Simulation summary

Task: estimate the r2SCAN result for barium monofluoride (BaF) (No. 70) (remark: without LO-TO splitting).
Answer: top zone-centre optical mode 252 cm⁻¹

Q: What does r2SCAN give for strontium dioxide (SrO2) (No. 62) (remark: has imaginary modes; without LO-TO splitting)?
A: The top zone-centre optical mode is 884 cm⁻¹.
In experiments on SrO2 (I4/mmm), the highest zone-centre phonon is 865 cm⁻¹ (powder, Raman).

Task: estimate the r2SCAN+U result for MnSc2CrO6 (No. 14) (remark: without LO-TO splitting).
Answer: top zone-centre optical mode 684 cm⁻¹

Task: estimate the r2SCAN+U result for dicobalt trisulfate (Co2(SO4)3) (No. 167) (remark: has imaginary modes; without LO-TO splitting).
Answer: top zone-centre optical mode 1222 cm⁻¹

Q: What does r2SCAN+rVV10 give for chalcopyrite MgSnSb2 (remark: without LO-TO splitting)?
A: The top zone-centre optical mode is 259 cm⁻¹.

Q: What does r2SCAN give for MnCoIrSi (No. 216) (remark: without LO-TO splitting)?
A: The top zone-centre optical mode is 287 cm⁻¹.

Q: What does r2SCAN give for ZnIrF6 (No. 148) (remark: without LO-TO splitting)?
A: The top zone-centre optical mode is 637 cm⁻¹.

Q: What does r2SCAN give for stannite Cu2CoSiS4 (remark: without LO-TO splitting)?
A: The top zone-centre optical mode is 489 cm⁻¹.

Q: What does r2SCAN give for potassium calcium fluorocarbonate (KCa(CO3)F) (No. 187) (remark: without LO-TO splitting)?
A: The top zone-centre optical mode is 1474 cm⁻¹.

Task: estimate the r2SCAN result for β-CdP2 (P43212) (remark: without LO-TO splitting).
Answer: top zone-centre optical mode 467 cm⁻¹
Measurements on CdP2 (P43212) find a highest zone-centre phonon of 465.7 cm⁻¹ (single crystal, infrared reflectance).

Q: What does r2SCAN give for Y7ScO12 (No. 15) (remark: without LO-TO splitting)?
A: The top zone-centre optical mode is 601 cm⁻¹.

Task: estimate the r2SCAN result for BaGaSbO5 (No. 15) (remark: without LO-TO splitting).
Answer: top zone-centre optical mode 808 cm⁻¹

Task: estimate the r2SCAN result for potassium strontium orthovanadate (KSrVO4) (No. 19) (remark: without LO-TO splitting).
Answer: top zone-centre optical mode 907 cm⁻¹

Q: What does r2SCAN+U give for CoSbAsO6 (No. 163) (remark: without LO-TO splitting)?
A: The top zone-centre optical mode is 730 cm⁻¹.

Task: estimate the r2SCAN result for CaInTaO5 (No. 15) (remark: has imaginary modes; without LO-TO splitting).
Answer: top zone-centre optical mode 887 cm⁻¹

Task: estimate the r2SCAN result for Li2MnSnS4 (Pna21) (remark: without LO-TO splitting).
Answer: top zone-centre optical mode 400 cm⁻¹